- cesium selenide (Cs2Se) (space group P63/mmc), at 1 GPa: DFT (r2SCAN) V/N 39.7 Å^3/atom
- La4Fe5As8 (space group Amm2): DFT (PBE) V/N 19.5 Å^3/atom
- SnSi4C5 (space group I-4m2), (001) in-plane biaxial strain of +0.75%: GFN1-xTB (tight binding) V/N 11.8 Å^3/atom
- B2 TmMg: DFT (r2SCAN) V/N 28.0 Å^3/atom [experiment: volume 25.47 Å³/atom (diffraction)]
- CdCuS2 (space group P3m1): PBE+D3(BJ) V/N 20.9 Å^3/atom
- Co4NiSn10 (space group I4/mmm): DFT (PBE) V/N 20.7 Å^3/atom
- LaZnSbO (space group P4/nmm): DFT (r2SCAN) V/N 21.5 Å^3/atom
- CsCl-type CsBr (space group Pm-3m), +1.2% biaxial strain in the (110) plane: DFT (PBEsol) V/N 38.9 Å^3/atom
- ScBa2Ni3O7 (space group Pmmm), at 8 GPa: DFT (PBE) V/N 12.0 Å^3/atom
- YbReMnSb2 (space group P3m1), at 1 GPa: DFT (PBE) V/N 22.8 Å^3/atom
- B2AlP3 (space group P3m1): DFT (LDA) V/N 13.9 Å^3/atom
- SiGe (space group Cm): GFN1-xTB (tight binding) V/N 23.1 Å^3/atom
- CdS (space group P63mc): DFT (PBE) V/N 26.2 Å^3/atom [experiment: CdS (F-43m): volume 24.81 Å³/atom (diffraction)]
- Fe2ScIn3S8 (space group R-3m), (0001) in-plane biaxial strain of +1.5%: DFT (PBE) V/N 21.8 Å^3/atom
- GaAl7As8 (space group P-4m2), (001) in-plane biaxial strain of +2%: GFN1-xTB (tight binding) V/N 22.3 Å^3/atom
- orthorhombic indium monosulfide: DFT (PBE) (remark: doubtful: it relaxed to a cell whose proportions differ from the given one's by over 8%) V/N 25.7 Å^3/atom [experiment: volume 23.29 Å³/atom (diffraction)]
- SnGe2O6 (space group C2): DFT (PBEsol) V/N 14.7 Å^3/atom
- HfAu2 (space group I4/mmm): DFT (PBEsol) V/N 17.9 Å^3/atom
- AlGaP2 (space group P3m1): GFN1-xTB (tight binding) V/N 21.9 Å^3/atom
- KLaNbRuO6 (space group F-43m), -1.5% strain applied along the [111] axis: SevenNet-l3i5 (machine-learned potential) V/N 13.0 Å^3/atom
- β-copper(I) chloride: DFT (PBE) V/N 20.1 Å^3/atom [experiment: volume 21.25 Å³/atom (diffraction)]
- A15 V3Sn: DFT (PBE) V/N 15.3 Å^3/atom [experiment: volume 15.23 Å³/atom (diffraction)]
- ruthenium (Ru), (0001) in-plane biaxial strain of +2.25%: rev-vdW-DF2 V/N 14.2 Å^3/atom [experiment: unstrained Ru (P63/mmc): volume 13.55 Å³/atom (diffraction)]
- B2 MgAg, at 8 GPa: DFT (PBE) V/N 16.8 Å^3/atom [experiment: MgAg (Pm-3m) at ambient pressure: volume 17.64 Å³/atom (diffraction)]